DFT results

CsCdTlCl6 (P312), (11-20) surface, 10.2 Å film
functional: HSE06
mean NN distance: 2.618 Å
height difference between the highest and lowest nuclei in the film: 9.939 Å
minimum nearest-neighbour distance: 2.390 Å

Ta₃Mo₂ (I4/mmm)
functional: N12
remark: doubtful: it includes the strain energy of another functional's geometry
formation energy per atom: -0.2 eV atom⁻¹

Cr₂Rh₃ (I4/mmm)
functional: PBEsol
bulk modulus: 286 GPa

AgGaTe₂ (silver gallium telluride) (I4̄2d), Ti-on-Ag substitution, 1 in every 8 substituted
functional: r2SCAN+rVV10
substitution energy: 0.5 eV

CsRbLa₂O₄ (P6̄m2), (112̄0) surface, 5.6 Å thin film
functional: LDA
electron affinity (EA): 1.4 eV

Zr2Si2TeSe (P4mm), As substituting for Si, 1 in 8
functional: r2SCAN
lattice parameter along the a axis: 3.635 Å
lattice parameter c: 9.712 Å
avg. dopant–NN distance (8 neighbors): 2.723 Å
relative change in mean atomic volume: 2.318 %

Hf₄CrN₄ (I4/m)
functional: r2SCAN
average volume per atom: 12 Å³ per atom

LaSF (lanthanum fluorosulfide) (P6̄m2), (112̄0) surface, 16.4 Å thin film
functional: HSE06
VBM depth below vacuum: 5.7 eV

Y3Ni2AuIn3 (P31m), neutral Ni vacancy, 27-atom cell, from the pure elements
functional: PBEsol
defect formation energy: 1.2 eV

Mg₅ZnO₆ (P4̄m2), N-on-O substitution (site 1 of 3), 1 in every 12 substituted
functional: r2SCANh
calculated largest gap near E_F: 2.393 eV
calculated E_LUMO − E_HOMO: 2.393 eV
net spin magnetisation per cell: 1 μ_B
maximum local spin moment: 0.547 μ_B

Be2GeSiAs4 (I-4)
functional: SCAN
average volume per atom: 19 Å³ per atom

Sc₂Te₃ (scandium(III) telluride) (C2/m), neutral native Sc interstitial, 30 atoms per supercell
functional: PBEsol
density of states N(E) averaged over approximately E_F ± 0.4 eV: 0.313 states/eV per atom

NbPdZn₂, (110) slab, ≈8-Å-thick layer with the outermost Nb substituted by W, indices in the ordered crystal's lattice basis
functional: BLYP
density of states N(E) averaged over approximately E_F ± 0.2 eV: 0.524 states/eV per atom

HfZrMoIr (F4̄3m), neutral Mo antisite on the Hf site, 32 atoms per supercell
functional: HISS
density of states N(E) averaged over approximately E_F ± 0.4 eV: 0.471 states/eV per atom

CaO2 (Pna21), (010) surface, 3.6 Å film
functional: SCAN
VBM depth below vacuum: 5.5 eV

chalcopyrite magnesium germanium arsenide, vanadium-on-Ge substitution, 1 in every 8 substituted
functional: HSE06
calculated largest gap near E_F: 1.005 eV
calculated E_LUMO − E_HOMO: 1.005 eV
net spin magnetisation per cell: 1 μ_B
maximum local spin moment: 1.351 μ_B

Ge₂Sb₄SeTe₇ (Pm), neutral Se antisite on the Sb site (site 1 of 4), 28 atoms per supercell
functional: r2SCAN+rVV10
calculated largest gap near E_F: 0.237 eV
calculated E_LUMO − E_HOMO: 0.000 eV

Ba₃MgTa₂O₉ (barium magnesium tantalate) (P3̄m1), Mo-on-Ta substitution, 1 in every 6 substituted
functional: r2SCAN
lattice parameter along the a axis: 5.782 Å
lattice parameter c: 7.077 Å
avg. dopant–NN distance (6 neighbors): 1.998 Å
relative change in mean atomic volume: -0.334 %

CdS (cadmium sulfide) (P4₂/mnm)
functional: HSE06
calculated minimum direct band gap: 2.267 eV
experiment: CdS (P63mc): band gap = 2.58 eV (at 1.3 K)

AuAg₄Al (Cmmm)
functional: MS0
density of states N(E) averaged over approximately E_F ± 0.2 eV: 0.269 states/eV per atom

PdSe₆I₂ (P1̄), 2D slab, 2 monolayers
functional: r2SCAN+D3(BJ)-ATM
harmonic mean of the directional hole effective masses: 1.090 mₑ

Nb2WCrC2 (P4mm), (110) surface, 8.9 Å film
functional: HSE06
remark: doubtful: it includes the strain energy of another functional's geometry
surface energy per unit area: 2.4 J/m^2

CuNb₂Se₆ (C2/m)
functional: rVV10
formation energy per atom: -0.6 eV atom⁻¹

CuBiIn4Se8 (R3m), neutral In vacancy (4-fold site), 28-atom cell
functional: HSE06
remark: doubtful: the moment doesn't fit the electron count, so bands are partly filled on this k-mesh
calculated largest gap near E_F: 0.590 eV
calculated E_LUMO − E_HOMO: 0.000 eV
net spin magnetisation per cell: 1.25 μ_B
maximum local spin moment: 0.109 μ_B